Computed values

compound & space group & system & functional & volume [Å³ per atom] & observed \\
\hline
Ba₂AuBi & Fm3̄m & - & PBEsol+D3(BJ) & 32.8 & - \\
MgHgS₂ & P3m1 & uniaxially strained by +2.25% along [11̄00] & r2SCAN & 24.5 & - \\
CaMgSF2 & P4mm & - & PBEsol & 16.0 & - \\
cubic antiperovskite Ba₃SnO & - & - & HSE06 & 32.6 & volume = 32.34 Å³/atom (diffraction) \\
NaInSTe & Cc & - & PBEsol & 31.2 & - \\
Ge₂ClF₅ & I4mm & - & HSE06 & 18.4 & - \\
4H-SnS₂ & P6₃mc & (0001) plane strained biaxially by +3% & CHGNet 0.3.0+D3(BJ) (machine-learned potential) & 22.8 & - \\
MnAs₄ & P1̄ & - & r2SCAN & 18.1 & - \\
ZnHgS2 & Pmn21 & +1.5% biaxial strain in the (001) plane & HSE06 & 24.1 & - \\
Cu2CdSnTe4 & I-42m & +1.6% uniaxial strain along [001] & revPBE0 & 31.2 & - \\
TiAuZnSi & Pmmm & - & PBEsol & 14.9 & - \\
BaO₄Br₂ & Ccce & - & SevenNet-l3i5 (machine-learned potential) & 22.2 & - \\
Sn4GeSi3 & Pmm2 & - & PET-OMat-S (machine-learned potential) & 28.3 & - \\
SrS2 & I4/mcm & - & LDA & 22.3 & - \\
TiNbMoZn & P4mm & -1% uniaxial strain along [001] & N12 & 15.7 & - \\
BiAlO3 & P4mm & at 10 GPa & mBEEF & 10.5 & - \\
ScRhNiIn & Imm2 & - & PBEsol & 15.6 & - \\
Ba₂ZrHfO₆ & P4/mmm & - & PBEsol & 14.5 & - \\
BaAgO2 & Cmmm & - & MACE-MPA-0 (machine-learned potential) & 18.5 & - \\
Ti₂TaVGe₂ & P4̄m2 & - & PET-MAD-S 1.6 (machine-learned potential) & 16.0 & - \\
SrMgZrPt₂ & I4̄m2 & - & PBEsol & 22.2 & - \\
Ba2CdTeO6 & R-3 & +3.6% biaxial strain in the (0001) plane & r2SCAN & 15.3 & - \\
Ca₂Rh₆GaSnGe₂ & P6̄m2 & - & SevenNet-0 (machine-learned potential) & 18.3 & - \\
Zn₆SeSTe₄ & I222 & - & PBEsol & 22.9 & - \\